1. hafnium diselenide (HfSe2) (#186): LDA mean atomic volume 23.8 Å³/atom
2. CaPdRuGe2 (I-4m2): rMS-RPBEl mean atomic volume 18.3 Å³/atom
3. In3Te2S2 (#12): PBEsol mean atomic volume 25.8 Å³/atom
4. Au3PSe4 (#121): r²SCAN mean atomic volume 24.5 Å³/atom
5. magnesium cadmium selenide MgCdSe2 (#59): LDA mean atomic volume 20.8 Å³/atom
6. InGaAl4P2Bi4 (Cm): PBEsol mean atomic volume 28.4 Å³/atom
7. Co-Cu-Ag-Al compound Co4CuAgAl2 (#65), under biaxial strain of +3% in the (001) plane: PET-OMat-S (machine-learned potential) mean atomic volume 12.8 Å³/atom
8. Cs2AlGaF8 (I4/mmm): PBEsol mean atomic volume 15.6 Å³/atom
9. molybdenum phosphide (MoP) (#187), uniaxial [1-100] strain of +2.4%: HSE06 mean atomic volume 14.3 Å³/atom [expt.: unstrained MoP (P-6m2): volume = 14.35 Å³/atom (diffraction)]
10. cadmium metaphosphate (CdP2O6) (#162): r²SCAN mean atomic volume 9.7 Å³/atom [expt.: CdP2O6 (C2/c): volume = 13.41 Å³/atom (296 K, diffraction)]
11. calcium pyrophosphate (Ca2P2O7) (#12): r²SCAN mean atomic volume 13.0 Å³/atom [expt.: Ca2P2O7 (P41): volume = 12.27 Å³/atom (diffraction)]
12. CaGa2S2Te2 (C2): r²SCAN mean atomic volume 29.1 Å³/atom
13. RbClF (#139): SevenNet-0 (machine-learned potential) mean atomic volume 26.4 Å³/atom
14. ScAlPAs (#9): r²SCAN mean atomic volume 24.3 Å³/atom
15. hafnium tin sulfide HfSn2S6 (#148), under 2 GPa pressure: HSE06+D3(BJ) mean atomic volume 20.9 Å³/atom
16. TaNb2Au6In3 (Cmmm): HSE06 mean atomic volume 18.4 Å³/atom